At the SCAN+rVV10 level, Sr4ZnCdO6 in No. 12 shows a theoretical smallest direct gap of 1.208 eV.
At the DFT-PBEsol level, BiVCl6 in No. 148 ([0001] axis strained uniaxially by +1%) shows a density of states within about 0.2 eV of the Fermi level of 0.695 states/eV per atom, a spin polarisation near the Fermi level of 100 %, a largest spin moment on one atom of 1.805 μB, an energy relative to the unstrained cell of 0.272 meV/atom and a uniaxial stress, positive in tension of 0.383 GPa.
At the HSE06+D3(BJ) level, MoSe2 in No. 11 (under biaxial strain of -1.2% in the (001) plane) shows a theoretical band gap of 0.00 eV. Experiment gives unstrained MoSe2 (P63/mmc) a band gap of 1.1 eV (indirect).
At the DFT-PBEsol level, TaW5Cr in No. 42 shows a bulk modulus of 295 GPa.
At the BLYP level, Pb2ScBiSn2O9 in No. 65 shows an electron effective mass of 0.45 m_e.
At the DFT-HSE06 level, CuCNS in P63mc (-4.5% uniaxial strain along [11-20]) shows a theoretical smallest direct gap of 3.548 eV, an energy relative to the unstrained cell of 3.925 meV/atom and a uniaxial stress, positive in tension of -1.514 GPa. As measured, CuCNS (rhombohedral beta-CuCNS, R3m) has a smallest direct gap of 3.84 eV (film, UV-vis absorption).
According to rev-vdW-DF2, TaW3S5Te3 in No. 156 (-2.25% biaxial strain in (0001), no Poisson relaxation) has a theoretical band gap of 0.00 eV.
At the PBEsol+DMFT level, 2H-CuAlO2 in P63/mmc (+1.5% biaxial strain in the (10-10) plane) shows a largest lasting moment of a d shell in the paramagnet of 0.008 μB and a largest instantaneous moment of a d shell of 0.354 μB.
According to DFT-PBEsol, Sc2Zr6AsP3 in Amm2 has a formation energy of -1.09 eV/atom.
At the DFT-HSE06 level, RuPtCu2Al2 in No. 42 shows a density of states within about 0.2 eV of the Fermi level of 0.343 states/eV per atom.
According to DFT-PBEsol, ZrV2CrC4 in R3m (on the lattice of ZrNb2CrC4) has a density of states within about 0.2 eV of the Fermi level of 0.525 states/eV per atom, a spin polarisation near the Fermi level of 7.96 % and a largest spin moment on one atom of 1.824 μB.
At the DFT (LDA) level, Sr2AlNbO6 in No. 225 shows a formation energy of -3.43 eV/atom.
At the DFT-HSE06 level, CaZrPb2O6 in No. 216 shows a theoretical band gap of 4.18 eV.
At the TASK level, PtGe in No. 194 (constrained to the NiGe lattice) (remark: doubtful) shows a mean Fermi velocity of 12.65 10⁵ m/s.
According to WC, Cs6O2ClBr in No. 65 has a theoretical band gap of 0.84 eV.
According to MACE-MPA-0 (machine-learned potential), CoPd2Ni9 in P4/mmm has a volume of 11.8 Å³/atom.
According to BLYP, CsCl-type VRu (pressure: 16 GPa) has a density of states within about 0.2 eV of the Fermi level of 1.739 states/eV per atom and a mean Fermi velocity of 3.009 10⁵ m/s.
At the mBEEF level, IrAlF6 in R-3 (remark: doubtful) shows a hole mass (harmonic mean over directions) of 7.679 m_e.
At the PBEsol+DMFT level, FeGe2 in No. 140 (under +3% shear between [110] and [001]) shows a theoretical band gap of 0.00 eV. In the lab, unstrained FeGe2 (I4/mcm) shows a band gap of 0 eV (metallic, no gap).
According to r2SCAN+D3(BJ), TaSe2 in No. 166 ([1-100] axis strained uniaxially by +0.8%) has a theoretical band gap of 0.00 eV. In experiments on unstrained TaSe2 (2H, P63/mmc), the band gap is 0 eV (a metal, no gap).
At the DFT (LDA) level, Sc2TiInO6 in R3 (remark: doubtful: the smearing may have much effect on the result) shows a density of states within about 0.2 eV of the Fermi level of 0.509 states/eV per atom, a spin polarisation near the Fermi level of 56.78 % and a largest spin moment on one atom of 0.486 μB.
According to MACE-MPA-0 (machine-learned potential), Ir12Co2Ni in No. 87 has a volume of 13.8 Å³/atom.
At the DFT-HSE06 level, HfSn3S6Se2 in No. 156 shows an onset of strong absorption (10 per μm) of 2.845 eV, a reflectance at 589 nm of 25.70 %, a refractive index at 589 nm of 3.056, an extinction coefficient at 589 nm of 0.034, a refractive index at 193 nm of 2.806 and an extinction coefficient at 193 nm of 2.102.
At the GAM level, MgBr2 in I-42d shows a volume of 35.5 Å³/atom.
At the DFT-PBEsol level, MnFe3Ni8 in No. 69 (under +1.5% shear between [001] and [010]) shows a magnetic moment of 1.32 μB/atom.
At the DFT-PBEsol level, SrO2 in Pnma (-1.6% biaxial strain in the (001) plane) shows a volume of 17.0 Å³/atom. In the lab, unstrained SrO2 (I4/mmm) shows a volume of 13.76 Å³/atom (diffraction).
According to DFT (LDA), NaBaCdBi in F-43m (remark: doubtful) has an electron effective mass of 0.79 m_e.
According to DFT (LDA), an isolated sheet of Sc2Sb2STe5 (remark: doubtful) has an ionization potential of 5.22 eV.
According to DFT-r2SCAN, ZrRuCoMg in F-43m has a volume of 15.3 Å³/atom.
At the r2SCAN-L level, Ag2Al2GeO6 in No. 12 shows a theoretical smallest direct gap of 1.955 eV.
According to PBEsol+DMFT, C4H10Br2CuN10 in No. 2 (pressure: 4 GPa) has a largest lasting moment of a d shell in the paramagnet of 0.658 μB and a largest instantaneous moment of a d shell of 0.834 μB.
At the DSH level, C6Cl4O2 in P21/c (+1.5% biaxial strain in the (001) plane) shows a theoretical band gap of 4.43 eV.